SbGa3Se4Te2 in #8; r2SCAN meta-GGA; volume: 29.9 Å³ per atom
CS2 in #205, -1.6% biaxial strain in the (001) plane; rev-vdW-DF2; volume: 25.7 Å³ per atom
HBr phase III, +2.4% biaxial strain in the (001) plane; MACE-MPA-0+D3(BJ) (machine-learned potential) (remark: doubtful: it relaxed to a cell whose proportions differ from the given one's by over 8%); volume: 24.2 Å³ per atom; vs experimental value: unstrained HBr (Cmc21): volume 23.36 Å³/atom (diffraction)
Pd4AgAu2 in #15; DFT (PBEsol); volume: 15.5 Å³ per atom
CH3SiNO in #62; r2SCAN+D3(BJ); volume: 12.2 Å³ per atom
Sr6AsP2At3 in #15; PET-MAD-S 1.6 (machine-learned potential); volume: 37.2 Å³ per atom
Ba2Cu2AsSbF2 in #99, -2.4% biaxial strain in the (001) plane; r2SCAN meta-GGA; volume: 21.3 Å³ per atom
Ba2GaTe4 in #11; r2SCAN meta-GGA; volume: 37.4 Å³ per atom
Sr2Pd3CuBi4 in #115, -0.8% uniaxial strain along [100]; MACE-MPA-0 (machine-learned potential); volume: 25.9 Å³ per atom
AuCuIn2 in P-6m2; HSE06 hybrid DFT; volume: 19.7 Å³ per atom
C16H2Br2F10N4 in P-1, at 6 GPa; r2SCAN+D4; volume: 9.9 Å³ per atom; vs experimental value: C16H2Br2F10N4 (P-1) at ambient pressure: volume 12.45 Å³/atom (100 K, diffraction)
CdSr2RhO5 in #71; MACE-MPA-0 (machine-learned potential); volume: 14.8 Å³ per atom
HfTaCN in #156; MACE-MPA-0 (machine-learned potential); volume: 11.9 Å³ per atom
TlSnSbBr6 in #149; SCAN+rVV10; volume: 36.6 Å³ per atom
WCu2Al in #123; DFT (PBEsol); volume: 13.0 Å³ per atom
NbNi7 in #187; r2SCAN meta-GGA; volume: 11.2 Å³ per atom